{"compound": "BeZrHfGe3Se", "space_group": "Cmcm", "method": "DFT-r2SCAN", "volume [Å³ per atom]": 17.6}
{"compound": "Al2NaCsTe2S2", "space_group": "P-1", "method": "r²SCAN+rVV10", "volume [Å³ per atom]": 31.6}
{"compound": "Ru2Ge3", "space_group": "P-4c2", "method": "DFT-r2SCAN", "density [g/cm³]": 9.14, "energy above competing phases [meV/atom]": 6, "cohesive energy [eV/atom]": 5.17, "experimental value": "Ru2Ge3 (orthorhombic Ru2Ge3 type, Pbcn): density = 9.23 g/cm³ (X-ray density)"}
{"compound": "Al20Ga6NiNa2O41", "space_group": "C2/m", "system": "temperature: 1600", "method": "PET-OMat, by classical dynamics at 300 K", "linear thermal expansion at 300 K in dynamics under a universal potential [10⁻⁶/K]": 8.8}
{"compound": "CsTaN2", "space_group": "I-42d", "method": "r²SCAN+rVV10", "calculated least direct gap [eV]": 2.69, "experimental value": "CsTaN2 (Fd-3m): band gap = 2.2 eV (powder, diffuse reflectance)"}
{"compound": "Bi3SbS6", "space_group": "Pm", "method": "r²SCAN+rVV10", "calculated band gap [eV]": 1.23}
{"compound": "Ga4Hf12Y6N9(11-1)", "space_group": "C2/m", "method": "DFT-r2SCAN", "surface energy [J/m²]": 1.98}
{"compound": "Zn3Pd3IrLi(001)", "space_group": "Cmme", "method": "RPBE", "adsorption energy of C by RPBE [eV]": 2.70}
{"compound": "orthorhombic PdS2", "method": "DFT-HSE06", "calculated band gap [eV]": 0.86, "experimental value": "band gap = 0.7 eV"}
{"compound": "VLi2F6", "space_group": "P2/m", "method": "DFT-r2SCAN", "volume [Å³ per atom]": 11.0}
{"compound": "Bi8Rh5(100)", "space_group": "P-1", "method": "DFT-r2SCAN", "remark": "on (100), next to Rh", "barrier to splitting gaseous CH4 in r2SCAN [eV]": 0.33, "barrier to splitting adsorbed CH4 in r2SCAN [eV]": 0.67, "transition-state energy for splitting CH4 in r2SCAN [eV]": 0.33, "energy of CH4's fragments side by side in r2SCAN [eV]": 0.15}
{"compound": "HfZr3O8", "space_group": "P-1", "system": "(112) surface", "method": "G₀W₀@r²SCAN, with the vacuum from r²SCAN", "electron affinity by G0W0 at the most stable face [eV]": 2.48, "ionisation energy by G0W0 at the most stable face [eV]": 8.17}